{"compound": "a 3-atom Cu cluster on bare Ge(100), with buckled dimers (p(2×2))", "system": "lowest flat-lying form", "method": "r2SCAN+rVV10", "closest Cu···Cu contact within the cluster [Å]": 2.39, "d_min(Ge_surf) [Å]": 2.36, "Bader charge transfer from the cluster to the support (positive when the cluster loses electrons) [e]": 0.29, "sum of the Hirshfeld spin moments of the cluster atoms [μB]": 0.0, "adhesion energy from a single-point free-cluster reference at the supported geometry (positive if bound) [eV]": 6.00}
{"compound": "RhCl(CO)₂* → RhCl(CO)* + CO* on Rh(111) with 7.9 CO/nm² preadsorbed", "system": "surface cell area 1.01 nm²", "method": "harmonic transition-state theory on rev-vdW-DF2", "remark": "this method missed its lab check on clean surfaces' barriers; an adsorbed state may be short-lived; may be too fast, as any rise to the separated fragments isn't counted", "log10 of the forward rate constant in s⁻¹ at 200 °C": 9.1, "log10 of the forward rate constant in s⁻¹ at 300 °C": 9.7, "log10 of the forward rate constant in s⁻¹ at 400 °C": 10.1}
{"compound": "orthorhombic Sr₃In₄Pb", "space_group": "Cmcm", "system": "r2SCAN-relaxed structure, a < b < c", "method": "r²SCAN", "specific Sharvin conductance, (001) plane [×10¹⁵ S/m²]": 0.0640, "specific Sharvin conductance, (100) plane [×10¹⁵ S/m²]": 0.122, "specific Sharvin conductance, (010) plane [×10¹⁵ S/m²]": 0.0871, "specific Sharvin conductance, (110) plane [×10¹⁵ S/m²]": 0.117, "specific Sharvin conductance, (101) plane [×10¹⁵ S/m²]": 0.118, "specific Sharvin conductance, (011) plane [×10¹⁵ S/m²]": 0.0817}
{"compound": "cubic PtSbSe", "space_group": "P2₁3", "expt.": "a = 6.33 Å", "method": "r²SCAN", "lattice parameter along the a axis [Å]": 6.391}
{"compound": "TS1 for cleavage of the Si–N bond of SiF₃–NHSi(OH)₃ (silicon nitride cluster model) by aqueous HF", "system": "3 further explicit waters, etchant at 1 mol/L, associative path; at this point: Si-F forms and H transfer", "method": "ωB97M-V/SMD//B3LYP-D4", "WBI(Si–N_leaving)": 0.82, "IAO charge on the central Si atom [e]": 2.04, "IAO-derived partial atomic charge on the N being displaced [e]": -1.23, "Si-F Wiberg bond order (forming bond)": 0.16}
{"compound": "Ni at the coincidence interface of Rh(111) with Al-terminated α-Al2O3(0001)", "system": "one solute atom per 0.75 nm², matched at 3:1 surface cells, rotated by 30°, Al2O3 strained by -2.2% and -2.2%", "method": "r²SCAN", "remark": "not checked against measurements; an idealized interface, with no sites tried inside the Al2O3; the cell's two interfaces act on each other across the thin layer; the host has moments that may be an artifact", "solute segregation energy to the lowest-energy site from a substitutional site in bulk Rh (negative if bound) [eV]": -0.26}
{"compound": "amorphous SiO2 with 4.1 OH per nm²", "system": "etch step (*O)3Si(OH) + HF(g) + H2O(g) → (*O)3SiF + H2O(g) + H2O(g) (HF replacing OH, with H2O as the proton's relay), at a site where one Si atom starts bonded to O at 1.59, O at 1.61, O at 1.64, O at 1.65 Å, 1.45 nm² cell", "method": "ωB97M-V//r2SCAN+rVV10", "remark": "r2SCAN+rVV10 missed its lab check on barriers; one patch of a glass that a learned potential made; one site of one small amorphous model; the surface is metastable, as it has a lower form", "intrinsic activation energy (relative to the adsorbed reactant) [eV]": 1.23, "ΔE_TS (relative to the separated reactants) [eV]": 0.03, "reverse barrier height referenced to an intermediate [eV]": 1.03}
{"compound": "layer of Ti(ads) on Si-terminated C49-TiSi₂(021) (axis convention a < c < b)", "system": "surface cell area 1.36 nm²", "method": "RPBE//rev-vdW-DF2", "remark": "not checked against measurements; the surface itself rearranges", "adsorbate formation energy averaged over the layer, 5.2 nm⁻², taking Ti(s) as the zero of energy for Ti [eV]": -0.19}